Calculated properties

cubic TaNi$_5$ in F$\bar{4}$3m was studied in SOGGA, where its calculated band gap E$_g$ equals 0.0 eV. Within DFT (PBEsol), tetragonal KNaCu$_2$C$_4$ in P4/mmm is found to have a formation energy per atom of 0.4 eV per atom. ε-Au$_3$In was studied in vdW-DF3-opt2, where its D(E) averaged from about 0.2 eV below to about 0.2 eV above E$_F$ equals 0.315 states/eV per atom. monoclinic Cu$_6$Si$_2$O$_7$ in C2/m was studied in sX-LDA, where its calculated band gap E$_g$ equals 1.9 eV. Within HSE06 hybrid DFT, NbWMn2 in P4/mmm (P4/mmm order with 33% unlike pairs) (remark: doubtful: it includes the strain energy of another functional's geometry) is found to have a ΔE vs. Fm$\bar{3}$m order of 5.596 meV per atom. orthorhombic CsRbLi$_2$Br$_4$ in Imm2 was studied in DFT (PBEsol), where its mean atomic volume equals 32 Å³ per atom. orthorhombic SnIn$_2$GeP$_4$ in Fmm2 (+3% isotropic strain within the (001) plane) was studied in PET-OMAD-S (machine-learned potential), where its energy relative to the unstrained structure equals 9.535 meV per atom and its mean biaxial stress (tension positive) equals 2.084 GPa. Within r2SCAN meta-GGA, hexagonal NiCo$_5$Ge$_3$ in P6$_3$/mcm (under 2 GPa) (remark: doubtful) is found to have a mean atomic volume of 11 Å³ per atom. triclinic Au$_2$ZnSiSeTe$_3$ in P1 was studied in DFT (PBEsol), where its formation energy per atom equals -0.1 eV per atom. orthorhombic InGa$_5$N$_3$As$_3$ in Pmm2 was studied in r2SCAN meta-GGA, where its transverse sound velocity v$_t$ of the polycrystalline aggregate equals 3.164 km/s and its θ$_D$ from the mean sound velocity equals 405.8 K. hexagonal Co$_3$Ge in P6$_3$/mmc was studied in r²SCAN+rVV10, where its formation energy per atom equals 0.0 eV per atom. Within HSE06 hybrid DFT, triclinic Ba$_2$Au$_4$Sn$_2$SeS$_5$Te$_2$ in P1 (in the Ba$_2$Ag$_4$Sn$_2$SeS$_5$Te$_2$ lattice) is found to have a calculated band gap E$_g$ of 0.9 eV. Within CHGNet 0.3.0 (machine-learned potential), double perovskite Sr$_2$CuWO$_6$ (-1.5% isotropic strain within the (100) plane) is found to have an energy relative to the unstrained structure of 2.979 meV per atom and a mean biaxial stress (tension positive) of -2.566 GPa. tetragonal Cs$_2$TaOBr$_5$ in I4mm was studied in MACE-MPA-0 (machine-learned potential), where its minimum optical phonon frequency ω$_{min}$ at the Γ point (imaginary modes negative) equals -30.60 cm⁻¹. Within DFT (PBEsol), CoRuNi2Si4 in P4mm is found to have a mean atomic volume of 12 Å³ per atom. Within PBEsol+SOC, tetragonal CaMnAl$_6$ in P4/mmm is found to have a net magnetization of 0.3 Bohr magnetons per atom. Within r²SCAN+SOC, rhombohedral ZrSi$_7$C$_3$Ge$_5$ in R3m (remark: doubtful: it includes the strain energy of another functional's geometry) is found to have a formation energy per atom of 0.2 eV per atom. triclinic C$_5$H$_4$N$_2$O$_3$Te$_2$ in P$\bar{1}$ was studied in HSE06+D3(BJ) (remark: doubtful), where its hole effective mass m$_h$* harmonically averaged over directions equals 2.166 mₑ. In experiments on SO3 (Pna21), the volume is 14.34 Å³/atom (diffraction). Within r²SCAN+D3(BJ), orthorhombic SO$_3$ in Ama2 is found to have a mean atomic volume of 12 Å³ per atom. Al6NP4As in P3m1 was studied in r2SCAN meta-GGA, where its mean atomic volume equals 19 Å³ per atom. Within PET-OMat-S (machine-learned potential), rhombohedral CaAlBSnO$_6$ in R3 is found to have a G$_H$ of 29.84 GPa, an E$_{Hill}$ of 81.11 GPa, a second-order elastic constant C$_{11}$ of 184.7 GPa, a second-order elastic constant C$_{12}$ of 110.8 GPa, a second-order elastic constant C$_{13}$ of 53.72 GPa and a second-order elastic constant C$_{33}$ of 112.0 GPa. Within DFT (PBEsol), tetragonal Nd$_2$FeCoO$_6$ in P4/mmm is found to have a mean atomic volume of 11 Å³ per atom. orthorhombic Co$_2$Ag$_2$Sn$_3$ in Amm2 was studied in DFT (PBEsol), where its D(E) averaged from about 0.2 eV below to about 0.2 eV above E$_F$ equals 0.874 states/eV per atom, its DOS spin polarization near E$_F$ equals -49.76 % and its largest atomic spin magnetic moment equals 0.709 Bohr magnetons. Within TASK, C14H10N4 in P-1 is found to have a m$_e$* of 1.35 mₑ. Within DFT (PBEsol), rhombohedral Mg$_3$MoO$_6$ in R3 is found to have a formation energy per atom of -2.5 eV per atom. monoclinic C$_{22}$H$_{18}$N$_4$O$_6$S$_2$ in P2$_1$/c (uniaxial strain ε = +1.5% along [100]) was studied in DFT-LDA (remark: doubtful), where its m$_e$* equals 4.77 mₑ. Within MS-B86bl, Fe6PtNi in I4/mmm is found to have a net magnetization of 2.2 Bohr magnetons per atom. tetragonal Au$_5$AgSb in P4/mmm (-3% isotropic strain within the (100) plane) was studied in DFT (PBEsol), where its calculated band gap E$_g$ equals 0.0 eV. Within WC, GaAlPSb in Pmc21 (remark: doubtful: the gap is so narrow that the bands may be inverted) is found to have a hole effective mass m$_h$* harmonically averaged over directions of 0.181 mₑ. La4Ga3 in R-3 was studied in PET-OMAD-S (machine-learned potential), where its second-order elastic constant C$_{44}$ equals 13.30 GPa, its ν$_{VRH}$ equals 0.350, its polycrystalline longitudinal sound velocity equals 3.315 km/s, its transverse sound velocity v$_t$ of the polycrystalline aggregate equals 1.591 km/s and its θ$_D$ from the mean sound velocity equals 179.8 K. Within r2SCAN meta-GGA, orthorhombic SrCaNb$_2$O$_6$ in Pmn2$_1$ (uniaxial strain ε = +2.25% along [010]) is found to have a mean atomic volume of 13 Å³ per atom. Within r²SCAN+rVV10, orthorhombic VCrB$_4$ in Pmma (in the VWB$_4$ lattice) is found to have a D(E) averaged from about 0.4 eV below to about 0.4 eV above E$_F$ of 0.358 states/eV per atom, a DOS spin polarization near E$_F$ of 19.78 % and a largest atomic spin magnetic moment of 2.300 Bohr magnetons.